Simulation summary

LaGaN (space group Cmcm, #63) | HSE06 | calculated band gap 0.0 eV
α-BiB3O6 (space group C2) | r2SCAN | calculated band gap 4.4 eV [experimental value: band gap 4.55 eV (single crystal)]
Cu2MnTiS4 (space group I-42m) | HSE06 | calculated band gap 1.9 eV
Li6Sr3Pb5 (space group Immm) | r2SCAN | calculated band gap 0.0 eV
MoFeSi (space group Pnma) | HSE06 | calculated band gap 0.0 eV
BaTi(AsO4)2 (space group P-3) | HSE06 | calculated band gap 4.6 eV
Rb2Zn(CO3)2 (space group C2/m, #12) | HSE06 | calculated band gap 4.8 eV
Tb2TeS2 (space group Immm) | HSE06 (remark: 4f levels left out) | calculated band gap 2.5 eV
BaEuI4 (space group C2/c, #15) | HSE06 | calculated band gap 3.7 eV
Au9Ga2Bi (space group P6/mmm, #191) | r2SCAN | calculated band gap 0.0 eV
Sr2P2S6·10H2O (space group P-1) | HSE06 | calculated band gap 4.5 eV
LaThN2I (space group P2_1/m, #11) | r2SCAN+rVV10 | calculated band gap 2.4 eV
TiPd9Sn2 (space group P4/mmm, #123) | r2SCAN | calculated band gap 0.0 eV
KCoFe2Cl8 (space group P1, #1) | HSE06 | calculated band gap 1.3 eV
ZnNiMnO4 (space group P4_122, #91) | HSE06 | calculated band gap 2.5 eV
Ba5Ga2As6 (space group Pbam, #55) | HSE06 | calculated band gap 0.3 eV